Computed values

1. ordered Mg₀.₅Zn₀.₅O in R3m, No. 160: HSE06@PBE theoretical smallest valence-to-conduction band gap at the same k-point 3.456 eV; vs experiment: Mg0.5Zn0.5O (alloy, P63mc): band gap = 4.5 eV (film)
2. Ti₂AlN₃ in P3̄m1, No. 164: PET-OMat-S (machine-learned potential) elastic stiffness coefficient c44 176.5 GPa
3. BaAl₂SnO₆ in R32, No. 155: MACE-MPA-0+D3(BJ) (machine-learned potential) volume 11.4 Å3/atom
4. AgReO₄ in I4₁/a, No. 88, +3.6% (100) biaxial strain, out-of-plane dimension fixed: r2SCAN average electron effective mass 1.13 m0
5. Y₂PbSnO₆ in R3̄, No. 148, at the lattice parameters of La₂PbSnO₆: HSEsol theoretical smallest valence-to-conduction band gap at the same k-point 4.031 eV
6. Ag₃ClBr₂ in P3̄m1, No. 164: SevenNet-0 (machine-learned potential) volume 24.2 Å3/atom
7. PbSnCl₄ in C2/m, No. 12: rev-vdW-DF2 average electron effective mass 0.78 m0
8. ZrSiN₂ in P4/mmm, No. 123: PET-MAD-S 1.6 (machine-learned potential) Voigt–Reuss–Hill shear modulus 99.09 GPa, polycrystalline Young's modulus (Hill) 255.0 GPa, elastic stiffness coefficient c11 349.6 GPa, elastic stiffness coefficient c12 137.2 GPa, elastic stiffness coefficient c13 109.1 GPa, elastic stiffness coefficient c33 382.0 GPa
9. K3BaSe2Cl in P4/mmm: PBEsol (remark: without LO-TO splitting) ω_max(Γ) 159 1/cm
10. MoWSe4, sheet: optB86b-vdW VBM depth below vacuum 5.38 eV
11. ordered Sn₀.₁₂₅Ge₀.₁₂₅Si₀.₇₅ in R3m, No. 160: GW (G₀W₀@PBEsol) theoretical bandgap 0.51 eV
12. Ti₃MoSi₃Ge in Pmm2, No. 25, under biaxial strain of +1.2% in the (001) plane: PET-MAD-S 1.6 (machine-learned potential) volume 15.0 Å3/atom
13. YCo₂Pb₂ in I4/mmm, No. 139: PBE volume 21.3 Å3/atom
14. KLaSn₂O₆ in Fm3̄m, No. 225: HSE06@PBE theoretical bandgap 2.81 eV
15. ordered Ge₁.₅Si₁.₅N₄ in R3̄m, No. 166, under biaxial strain of +1.5% in the (0001) plane: PBE average electron effective mass 0.28 m0
16. Ba₂BiSbO₆ in R3̄, No. 148: PBEsol unit-cell parameter a 6.081 angstrom, unit-cell edge length c 14.68 angstrom, ρ 7.431 g/cm3, mean nearest-neighbor separation 2.188 angstrom; vs experiment: a = 6.059, c = 14.781 Å (diffraction)
17. Bi₃SbS₃Te₃, ultrathin sheet, under an in-plane biaxial strain of +2%: PBE (remark: doubtful) hole effective mass mh* harmonically averaged over directions 1.210 m0
18. zinc-blende InP in F-43m: PBE0 theoretical smallest valence-to-conduction band gap at the same k-point 1.905 eV; vs experiment: band gap = 1.3 eV (p-type)
19. Na₄NiV₂O₆ in C2/m, No. 12: PBE+U unit-cell parameter a 8.136 angstrom, lattice parameter b 5.865 angstrom, unit-cell edge length c 8.086 angstrom, lattice parameter β (conventional cell) 90.40 degrees
20. VTaC₂ in P6̄, No. 174, pressurized to 20 GPa: PBEsol theoretical bandgap 0.00 eV
21. La₂CoAlO₆ in P4/mmm, No. 123: RPBE (remark: doubtful: it includes the strain energy of another functional's geometry) formation enthalpy -2.50 eV atom⁻¹
22. NiS in Fm3̄m, No. 225, under biaxial strain of -1% in the (001) plane: CHGNet 0.3.0 (machine-learned potential) volume 12.9 Å3/atom; vs experiment: unstrained NiS (R3m): volume = 13.96 Å³/atom (diffraction)
23. ScIn₃O₆ in P3̄m1, No. 164: LDA theoretical bandgap 1.03 eV
24. ordered Ga₀.₆₂₅Al₀.₃₇₅Se in P3m1, No. 156, under biaxial strain of +2% in the (0001) plane: r2SCAN+D3(BJ) εzz (z normal to the (0001) plane) -1.126 %